DFT results

PBEsol gives tetragonal YSc₂InN in P4/mmm, no. 123 an average volume per atom of 18.7 Å³/atom.
r²SCAN gives TiWRu2 in Cmcm an average volume per atom of 14.6 Å³/atom.
rVV10 predicts that cubic TiIrZnAl in F4̄3m, no. 216 has an average volume per atom of 14.8 Å³/atom.
r2SCAN+D3(BJ) gives monoclinic K₂ThCu₂S₄ in C2/m, no. 12 (at a pressure of 6 GPa) an average volume per atom of 20.4 Å³/atom.
PET-OMAD-S (machine-learned potential) gives rhombohedral Ge₃Si₅ in R3m, no. 160 an average volume per atom of 20.9 Å³/atom.
PET-OMat-S (machine-learned potential) gives AlGa2P2Sb in Imm2 an average volume per atom of 23.7 Å³/atom.
When CdIn2O4 (Fd-3m) is measured, the volume is 13.75 Å³/atom (diffraction). PBEsol predicts that CdIn2O4 in P-42m has an average volume per atom of 17.3 Å³/atom.
MACE-MPA-0 (machine-learned potential) gives BaO3 in Aea2 (at 7.5 GPa) (remark: doubtful: it relaxed to a cell whose proportions differ from the given one's by over 8%) an average volume per atom of 15.8 Å³/atom.
PBEsol gives monoclinic Ir₂BiSbP₂ in P2₁, no. 4 an average volume per atom of 19.0 Å³/atom.
r2SCAN+D3(BJ)-ATM predicts that trigonal TaSi₅C₆ in P3m1, no. 156 has an average volume per atom of 10.9 Å³/atom.
HISS predicts that rhombohedral Be₃ZnS₃Te in R3m, no. 160 has an average volume per atom of 17.4 Å³/atom.
r²SCAN predicts that tetragonal Na₂MgPbSe₄ in I4̄, no. 82 (at a pressure of 1 GPa) has an average volume per atom of 28.4 Å³/atom.
LDA gives MoNiAu2 in P4mm an average volume per atom of 14.4 Å³/atom.
PET-OMAD-S (machine-learned potential) gives monoclinic BaAuO₂ in C2/m, no. 12 an average volume per atom of 17.6 Å³/atom.
In the lab, Mn2B (I4/mcm) shows a volume of 9.29 Å³/atom (diffraction). LDA gives tetragonal Mn₂B (dimanganese boride) in I4/mcm, no. 140 an average volume per atom of 8.3 Å³/atom.
HSE06 gives tetragonal MgZn₃Zr₄Bi₄ in I4mm, no. 107 an average volume per atom of 23.1 Å³/atom.
PBEsol gives monoclinic InGaNAs in Pm, no. 6 an average volume per atom of 18.8 Å³/atom.
LDA predicts that monoclinic AuAg₃In₂ in Pm, no. 6 has an average volume per atom of 17.9 Å³/atom.
r2SCAN+D3(BJ) predicts that chalcopyrite lithium indium telluride has an average volume per atom of 32.6 Å³/atom.
PET-OMat-S (machine-learned potential) gives tetragonal BaFe₂Sb₂ in I4/mmm, no. 139 (remark: not the ground state) an average volume per atom of 23.7 Å³/atom.
Experimentally, unstrained Ba2As (I4/mmm) has a volume of 38.07 Å³/atom (diffraction). HSE03 gives Ba2As in I4/mmm (+1.5% biaxial strain in the (100) plane) an average volume per atom of 39.1 Å³/atom.
Experiment gives unstrained CdSe (P63mc) a volume of 28.05 Å³/atom (diffraction). PBEsol gives wurtzite cadmium selenide (ε_[112̄0] = -2.25%, uniaxial) an average volume per atom of 27.9 Å³/atom.
mBEEF predicts that tetragonal NbWRu₆Si₄ in I4/mmm, no. 139 (ε_[001] = -0.5%, uniaxial) has an average volume per atom of 12.9 Å³/atom.
rev-vdW-DF2 gives HfSnS4 in P3m1 (+4.5% uniaxial strain along [1-100]) an average volume per atom of 23.2 Å³/atom.
MACE-MPA-0 (machine-learned potential) gives rhombohedral Ba₂OsBiO₆ in R3̄, no. 148 (ε_[11̄00] = +1.5%, uniaxial) (remark: not the ground state) an average volume per atom of 15.9 Å³/atom.
r2SCAN+SOC gives orthorhombic Ba₂PdCuP₂ in Amm2, no. 38 an average volume per atom of 23.9 Å³/atom.
MS1 predicts that cubic Cs₂BaSrF₆ in Fm3̄m, no. 225 has an average volume per atom of 24.2 Å³/atom.
PBEsol predicts that tetragonal SrZn₄ in I4/mmm, no. 139 has an average volume per atom of 18.9 Å³/atom.
When Rh (Fm-3m) is measured, the volume is 13.75 Å³/atom (diffraction). PET-OMAD-S (machine-learned potential) predicts that rhombohedral Rh (rhodium) in R3̄m, no. 166 has an average volume per atom of 13.5 Å³/atom.
r2SCAN+SOC predicts that orthorhombic YGaAl₂N₄ in Pmm2, no. 25 has an average volume per atom of 12.3 Å³/atom.
LDA gives rhombohedral MgCN₂ (magnesium cyanamide) in R3̄m, no. 166 an average volume per atom of 10.4 Å³/atom.
MACE-MPA-0 (machine-learned potential) predicts that KRbLaYTe4 in P2/m has an average volume per atom of 39.2 Å³/atom.